DFT results

r²SCAN+rVV10 gives K$_2$LaBiS$_4$ (potassium lanthanum bismuth sulfide) [No. 10] a volume of 28 Å³ per atom.
r²SCAN predicts that La$_2$Co$_{12}$P$_7$ (lanthanum cobalt phosphide) [No. 174] has a volume of 13 Å³ per atom.
r²SCAN gives K$_3$Na(BO$_3$)$_2$ [No. 164] a volume of 16 Å³ per atom.
r²SCAN predicts that CuZnGa2 [P21/m] has a volume of 15 Å³ per atom.
r²SCAN predicts that La2PdAgZn4 [Amm2] has a volume of 20 Å³ per atom.
r²SCAN gives Li$_2$AmSiO$_4$ [No. 121] a volume of 11 Å³ per atom.
r²SCAN+rVV10 gives Rb2InBr3 [C2/c] a volume of 38 Å³ per atom.
When CuCd(SeO3)2 (P21/c) is measured, the volume is 14.13 Å³/atom (293 K, diffraction). r²SCAN+U gives CuCd(SeO$_3$)$_2$ [No. 14] a volume of 14 Å³ per atom.
r²SCAN gives the Ti-Al compound TiAl$_8$ [No. 139] a volume of 16 Å³ per atom.
Experiment gives SiO2 (P3121) a volume of 12.62 Å³/atom (diffraction). r²SCAN predicts that zeolite SSZ-24 (SiO2) [P6/mcc] has a volume of 20 Å³ per atom.
r²SCAN+rVV10 predicts that Ba$_2$TeBr$_2$ [No. 164] has a volume of 40 Å³ per atom.
r²SCAN predicts that the Sr-Ag-Ga compound Sr$_8$Ag$_2$Ga [No. 8] has a volume of 43 Å³ per atom.
r²SCAN predicts that the La-Y-Sc-Co compound LaYSc$_2$Co [No. 123] has a volume of 27 Å³ per atom.
r²SCAN gives HfTiCu4 [Cmmm] a volume of 14 Å³ per atom.
r²SCAN+U predicts that TlMn4O8 [C2/m] has a volume of 15 Å³ per atom.
r²SCAN gives the La-Pd-Sn compound La$_5$Pd$_2$Sn [No. 140] a volume of 30 Å³ per atom.
r²SCAN+U predicts that Ce$_3$BiO$_4$Cl$_4$ [No. 25] has a volume of 19 Å³ per atom.
r²SCAN predicts that the Ba-Cu-Sn compound Ba$_3$CuSn$_3$ [No. 12] has a volume of 36 Å³ per atom.
r²SCAN+rVV10 predicts that KPb$_2$PuBr$_8$ (potassium lead plutonium bromide) [No. 10] has a volume of 36 Å³ per atom.
r²SCAN predicts that the Li-Ta-Ir-Al compound LiTaIrAl [No. 216] has a volume of 14 Å³ per atom.
r²SCAN predicts that RbPaV2O7 [P4/mmm] has a volume of 13 Å³ per atom.
r²SCAN gives HfZr$_4$N (hafnium zirconium nitride) [No. 15] a volume of 20 Å³ per atom.
r²SCAN+U predicts that KFe(SeO$_4$)$_2$ [No. 12] has a volume of 15 Å³ per atom.
r²SCAN predicts that the Sr-Ni-In compound Sr$_3$Ni$_2$In$_3$ [No. 12] has a volume of 27 Å³ per atom.